| formula | space group | system | method | remark | result | observed |
|---|---|---|---|---|---|---|
| intermetallic Ti2PdAg | Pmm2, No. 25 | - | EAM (force field) | - | lowest optical phonon at the zone centre (negative if imaginary) 72.46 cm⁻¹ | - |
| GeSc2S4 | I-4m2 | - | DFT-PBE | - | hole mass (harmonic mean over directions) 0.228 m_e | - |
| N2P2Sn3 | P2_1/m, No. 11 | - | DFT-PBEsol | - | volume 20.0 Å³/atom | - |
| C3GePb4 | P3m1, No. 156 | - | rVV10 | - | density of states within about 0.2 eV of the Fermi level 0.317 states/eV per atom | - |
| alpha-CoO4S | - | (100)-plane biaxial strain: -2.4% | SevenNet-0 (machine-learned potential) | - | volume 11.1 Å³/atom | unstrained CoO4S (Pnma): volume 11.45 Å³/atom (diffraction) |
| rutile-type O2Zr | - | - | DFT-PBE | - | formation energy -3.41 eV/atom | O2Zr (monoclinic, P21/c): formation enthalpy -258.1 kcal/mol |
| GeO4Si | Cmmm, No. 65 | +2.4% [001] uniaxial strain | GW (G₀W₀@PBE) | - | computed smallest direct gap 5.235 eV | - |
| InGa3Se4 (indium gallium selenide) | Cm, No. 8 | +0.75% [100] uniaxial strain | PBE+D3 | - | electron effective mass 0.10 m_e | - |
| YInN2 (yttrium indium nitride) | I4/mmm, No. 139 | - | DFT-PBE | - | electron effective mass 0.13 m_e | - |
| intermetallic CoPtPdMn | Pmmm, No. 47 | - | PET-OMat-S (machine-learned potential) | not the ground state | volume 13.8 Å³/atom | - |
| SbFeO3 | R3c | no spin | LAK | doubtful: it includes the strain energy of another functional's geometry | energy relative to the ferromagnetic start 989.8 meV per Fe atom | - |
| LiNbO2 | P63/mmc | +0.5% biaxial strain in the (11-20) plane | DFT-PBEsol | - | static dielectric constant 14.8 | - |
| α-cristobalite O2Si | - | - | PBE0 | - | computed band gap 8.06 eV | O2Si (quartz, P3121): band gap 9.0 eV (approximate) |
| Li2TaNbO6 (lithium tantalum niobium oxide) | R-3, No. 148 | - | revPBE | doubtful: it includes the strain energy of another functional's geometry | formation energy -2.49 eV/atom | - |
| PtNiGeSi | Pm | - | DFT-PBE | - | shortest distance from Pt to its first shell of neighbours 2.438 Å; longest distance from Pt to its first shell of neighbours 2.970 Å | - |
| CGeSnTa | P3m1, No. 156 | - | rev-vdW-DF2 | - | formation energy 0.34 eV/atom | - |
| inverse trirutile Mn2O6Te | P4_2/mnm, No. 136 | -2% [110] uniaxial strain | DFT-PBEsol | - | magnetic moment 0.67 μB/atom | - |
| GaAlNAs | P3m1 | - | LAK | - | density of states within about 0.2 eV of the Fermi level 0.070 states/eV per atom | - |
| intermetallic LiRh | P-6m2, No. 187 | (0001)-plane biaxial strain: -1% | DFT-PBEsol | without LO-TO splitting | highest zone-center phonon 438 cm-1 | - |
| Ga5InN6 (gallium indium nitride) | P3m1, No. 156 | (0001)-plane biaxial strain: +0.5% | PET-MAD-S 1.6 (machine-learned potential) | - | energy relative to the unstrained cell 0.740 meV/atom; mean in-plane stress, positive in tension 1.920 GPa | - |
| MgZn2O3 (magnesium zinc oxide) | Imm2, No. 44 | (001)-plane biaxial strain: +1% | HSE06@PBE | - | computed smallest direct gap 3.144 eV | MgZn2O3 (alloy, P63mc): band gap 3.99 eV (film, optical transmission) |
| cubic CTi | - | - | PET-OMat-S (machine-learned potential) | - | volume 10.2 Å³/atom | volume 10.13 Å³/atom (diffraction) |
| cubic Cu2Te | - | - | DFT-r2SCAN | doubtful: it includes the strain energy of another functional's geometry | formation energy 0.08 eV/atom | Cu2Te (phase not stated): formation enthalpy -10 kcal/mol (298 K) |
| Al2AsP | P3m1, No. 156 | - | GW (G₀W₀@PBEsol) | - | computed band gap 1.94 eV | - |